Experiment gives Sb2S2Se (alloy, Pnma) a band gap of 1.42 eV (film, optical transmission). At the HSE06+D3(BJ) level, a P_S center (3-fold site) in Sb₂S₂Se [C2/m, no. 12] (1/12 substitution) shows a computed largest gap near E_F of 1.226 eV and a computed occupied-unoccupied gap of 0.000 eV.

According to r²SCAN, Ag2SnSiTe4 [Fmm2] has a computed largest gap near E_F of 0.427 eV and a computed occupied-unoccupied gap of 0.427 eV.

At the HSE level, Cl substituting for F in Fr2RbLuF6 [Fm-3m] (1 in 18) shows a computed largest gap near E_F of 6.738 eV and a computed occupied-unoccupied gap of 6.738 eV.

When undoped Cu2ZnSiS4 (orthorhombic, wurtzite-derived, Pmn21) is measured, the band gap is 2.94 eV. According to r2SCAN+D3(BJ), a Ga_Si center in wurtz-kesterite CZSiS (1/4 substitution) has a computed largest gap near E_F of 2.079 eV and a computed occupied-unoccupied gap of 0.000 eV.

In experiments on undoped ZnS (sphalerite, F-43m), the band gap is 3.54 eV (298 K). According to sX-LDA, a Sn_Zn center in cubic zinc(II) sulfide (1/16 substitution) has a computed largest gap near E_F of 1.522 eV and a computed occupied-unoccupied gap of 1.522 eV.

As measured, In0.5Ga0.5N (alloy, wurtzite, P63mc) has a band gap of 1.75 eV (film, 295 K, optical absorption). At the HSE level, a C_N center (site 8 of 8) in ordered In₀.₅Ga₀.₅N [Cm, no. 8] (1/16 substitution) (remark: doubtful: a missing or small moment may come from starting with too little spin, or none) shows a computed largest gap near E_F of 1.212 eV and a computed occupied-unoccupied gap of 0.000 eV.

At the MS0 level, a Pb_Sn center in ordered CaSn₀.₅Ge₀.₅Te₂ [P2/m, no. 10] (1/4 substitution) shows a computed largest gap near E_F of 1.298 eV and a computed occupied-unoccupied gap of 1.298 eV.

According to HSE06+D3(BJ), a P_Se center (site 3 of 3) in ordered GaSe₀.₇₅S₀.₂₅ [Pmc2₁, no. 26] (1/12 substitution) has a computed largest gap near E_F of 1.489 eV and a computed occupied-unoccupied gap of 0.000 eV.

According to rSCAN, Cd₆HgS₄Se₃ [R3m, no. 160] has a computed largest gap near E_F of 0.780 eV and a computed occupied-unoccupied gap of 0.780 eV.

According to SCAN+rVV10, Ga6AlP3As4 [Cm] has a computed largest gap near E_F of 1.251 eV and a computed occupied-unoccupied gap of 1.251 eV.

According to GGA-PBEsol, a neutral Seᵢ center in Cd₃Se₂Te [I4̄m2, no. 119] (periodic cell with 30 atoms) has a computed largest gap near E_F of 0.531 eV and a computed occupied-unoccupied gap of 0.531 eV.

According to GGA-PBEsol, a Cl_O center (next to 4 Gd) in gadolinium zirconate pyrochlore (1/28 substitution) has a computed largest gap near E_F of 3.339 eV and a computed occupied-unoccupied gap of 0.000 eV.